PBEsol gives brownmillerite Fe<sub>2</sub>Sr<sub>2</sub>O<sub>5</sub> (Pbcm, orthorhombic) (+0.8% uniaxial strain along [010]) a volume of 13 Å³/atom. In experiments on unstrained Fe2Sr2O5 (Ima2), the volume is 13.57 Å³/atom (diffraction).
PBEsol gives Ga<sub>10</sub>CoLa<sub>2</sub> (I4/mmm, tetragonal) a volume of 18 Å³/atom.
BEEF-vdW predicts that BiF3 (P63/mmc) (at 10 GPa) has an onset of strong absorption (10 per μm) of 5.752 eV, a reflectance at 589 nm of 11.05 %, a refractive index at 589 nm of 1.996, an extinction coefficient at 589 nm of 0.000, a refractive index at 193 nm of 2.821 and an extinction coefficient at 193 nm of 1.137. Experimentally, BiF3 (cubic, Fm-3m) at ambient pressure has a refractive index of 1.74 (at 589 nm).
PET-OMat-S (machine-learned potential) predicts that AlAgRhTi (I-4m2, tetragonal) has a volume of 16 Å³/atom.
PET-MAD-S 1.6 (machine-learned potential) predicts that Ag<sub>2</sub>Ir<sub>2</sub>Ca<sub>3</sub>SrN<sub>2</sub> (Pmna, orthorhombic) has a transverse speed of sound in a polycrystal of 2.317 km/s and an elastic Debye temperature of 281.2 K.
PET-MAD-S 1.6 (machine-learned potential) gives SnCdPb<sub>2</sub>Se<sub>4</sub> (R3m, rhombohedral) a lowest optical phonon at the zone centre (negative if imaginary) of 36.08 cm⁻¹.
HSE06 gives ordered FeCl<sub>0.5</sub>I<sub>2.5</sub> (Amm2, orthorhombic) a largest spin moment on one atom of 3.727 μB.
HSE06+D3 predicts that C<sub>6</sub>H<sub>4</sub>BrNO<sub>3</sub> (P2<sub>1</sub>/c, monoclinic) (at 2 GPa) has an electron effective mass of 1.82 m_e.
rev-vdW-DF2 predicts that Zr3S3Se2Te (P3m1) has a formation energy of -1.3 eV/atom.
PBEsol predicts that TaIrGe (P-42m) has a density of states within about 0.4 eV of the Fermi level of 0.252 states/eV per atom, a shear modulus (Hill average) of 72.77 GPa, a Young's modulus (Hill average) of 194.5 GPa, a highest zone-centre vibration of the computed cell of 234.8 cm⁻¹, an energy relative to the F-43m order of 232.7 meV/atom and a Poisson's ratio (Hill average) of 0.337.
PBEsol predicts that orthorhombic NbWRuCu₅ (#25) has a volume of 13 Å³/atom.
PET-OMat-S (machine-learned potential) gives Ba8Cu3Au3Zn2 (P1) (remark: without LO-TO splitting) a highest zone-center phonon of 129 cm-1.